Simulation summary

The Te_P defect in LaRu₂P₂ (I4/mmm, no. 139) (1/10 substitution) was studied in GGA-PBE, where its density of states within about 0.4 eV of the Fermi level equals 0.501 states/eV per atom.

Within HSE06@PBE, TaNO (100) (C2/m, no. 12) (12.4 Å thin film) is found to have a computed band gap of 3.65 eV. Experimentally, bulk TaNO (C2/m) has a band gap of 2.03 eV (powder, optical).

Within GGA-PBEsol, TiLi (Pm3̄m, no. 221) is found to have a lattice constant a of 3.139 Å, a density of 2.943 g/cm³, a mean distance to the nearest neighbour of 2.718 Å and a mean distance from Ti to its 8 nearest neighbours of 2.718 Å.

Within DFT-LDA, cotunnite-type CaH₂ (010) (3.5 Å thin film) is found to have an electron affinity of 2.36 eV.

A neutral Sn vacancy (6-fold site) in spinel Sn3N4 (Fd-3m) (28-atom cell, Sn-rich) was studied in rSCAN (remark: doubtful: it includes the strain energy of another functional's geometry), where its formation energy equals 7.84 eV.

Within GGA-PBEsol, ottemannite Sn₂S₃ (010) (3.8 Å thin film) is found to have a mean distance to the nearest neighbour of 2.439 Å, a distance between the film's outermost nuclei of 2.986 Å and a shortest distance between two atoms of 2.372 Å.

ordered CdS₀.₂Se₀.₈ (100) (Imm2, no. 44) (4.3 Å thin film) was studied in GGA-PBE, where its surface energy equals 0.23 J/m².

ordered Al₀.₅In₀.₅BN₂ (Cm, no. 8) was studied in DFT-LDA, where its volume equals 9.9 Å³ per atom.